Formula, Space group, Case, experiment, Functional, Remark, Result
Li2SbNbO6, R-3, -, -, GW (G0W0 from PBE), -, calculated bandgap 4.43 eV
rhombohedral Sb, -, -2.25% [1-100] uniaxial strain, -, PBE, -, mean ε_trans 0.812 %
Fe3CoPtNi, P4mm, -, -, EAM (force field), doubtful: it relaxed to a cell whose proportions differ from the given one's by over 8%, Hill-averaged shear modulus G_H 68.57 GPa; Young's modulus (Voigt–Reuss–Hill average) 184.0 GPa; elastic constant C11 237.0 GPa; elastic constant C12 183.1 GPa; elastic constant C13 171.8 GPa; elastic constant C33 222.3 GPa
tetragonal rutile VO2, -, (100) plane strained biaxially by +0.8%, unstrained VO2 (P42/mnm): volume = 9.77 Å³/atom (diffraction), SevenNet-0 (machine-learned potential), -, V/N 10.3 Å³/atom
In2AlN3, P3m1, (10-10) plane strained biaxially by +2%, -, SevenNet-0+D3(BJ) (machine-learned potential), -, strain energy per atom 8.573 meV per atom; average in-plane stress (tensile positive) 4.874 GPa
Ge3SnS2Te2, P4/mmm, at 2 GPa, -, LDA, -, V/N 23.0 Å³/atom
ScPb2SbO6, Fm-3m, -, -, PBEsol, -, calculated bandgap 2.67 eV
ThPt2Si2, P4/nmm, (001) plane strained biaxially by -1%, -, r²SCAN, -, calculated bandgap 0.00 eV
RuNiSi2, P4/mmm, -, -, PBEsol, -, cell length a 2.908 Å; c 5.512 Å; density 7.694 g/cm^3; avg. NN distance r_NN 2.453 Å; shortest center-to-vertex distance in the Si coordination polyhedron 2.430 Å; maximum distance from Si to its first-shell neighbors 2.920 Å
ReTe2, P-3m1, -, -, SevenNet-0 (machine-learned potential), doubtful: it includes the strain energy of another functional's geometry, relative energy vs. the R3m polymorph -33.25 meV per atom
GeGa3SbSe7, P3m1, -, -, rVV10, -, density of electronic states g(E) within roughly 0.4 eV on either side of the Fermi level 0.205 states/eV per atom
baddeleyite-type TaNO, -, -, "smallest direct gap = 2.67 eV (powder, optical)", PBE, -, calculated lowest direct bandgap 2.196 eV
sudburyite (PdSb), P63/mmc, initial space group P63/mmc, -, PBEsol, -, density of electronic states g(E) within roughly 0.2 eV on either side of the Fermi level 0.466 states/eV per atom; mean Fermi velocity ⟨v_F⟩ 7.599 10⁵ m/s; Hill-averaged shear modulus G_H 34.51 GPa; Young's modulus (Voigt–Reuss–Hill average) 94.61 GPa; elastic constant C11 159.6 GPa; elastic constant C12 114.4 GPa
WTiO4, Pmmm, (100) plane strained biaxially by +1.5%, -, r²SCAN, -, V/N 11.1 Å³/atom
BeLa2Sb2Se, P-6m2, -, -, PBE, -, formation enthalpy -0.66 eV atom⁻¹
Mg2ZnO3, P-3m1, (0001) plane strained biaxially by -2.4%, -, PBE0@PBE, -, calculated bandgap 5.81 eV